DFT results

V3C [Pnma] by PET-OMat-S (machine-learned potential) => shear modulus (Hill average) 49.11 GPa, Young's modulus (Hill average) 135.9 GPa, Poisson's ratio (Hill average) 0.384, longitudinal speed of sound in a polycrystal 6.469 km/s, transverse speed of sound in a polycrystal 2.810 km/s, elastic Debye temperature 424.8 K
monoclinic Cu6V2S4TeSe3 [Cm], +1% biaxial strain in (001), no Poisson relaxation by r²SCAN0 => computed smallest direct gap 2.643 eV
orthorhombic FeCo4Pd2Pt3 [Pmm2], under 15 GPa pressure by vdW-DF2 => density of states within about 0.2 eV of the Fermi level 1.036 states/eV per atom, spin polarisation near the Fermi level -54.92 %, largest spin moment on one atom 2.722 μB
trigonal CsScMnI6 [P312] by PET-OMat-S (machine-learned potential) => volume 48.2 Å³ per atom
delafossite AgAlO2 [R-3m], +1.5% uniaxial strain along [11-20], other dimensions held by HSE => computed band gap 2.85 eV [observed: unstrained AgAlO2 (R-3m): optical gap 3.6 eV (powder, diffuse reflectance)]
SrCu2O3 [Pmmn], at 10 GPa by r²SCAN => volume 12.1 Å³ per atom
hexagonal BaF2 [P6_3/mmc], under 12 GPa pressure by TPSSh => onset of strong absorption (10 per μm) 8.550 eV, reflectance at 589 nm 6.226 %, refractive index at 589 nm 1.665, extinction coefficient at 589 nm 0.000, refractive index at 193 nm 1.801, extinction coefficient at 193 nm 0.000 [observed: BaF2 (Fm-3m) at ambient pressure: refractive index 1.46 (at 588 nm)]
stibivanite (Sb2VO5) [C2/c], without spin polarization by optB86b-vdW+U (remark: doubtful: it includes the strain energy of another functional's geometry) => energy relative to the ferromagnetic start 938.8 meV per V atom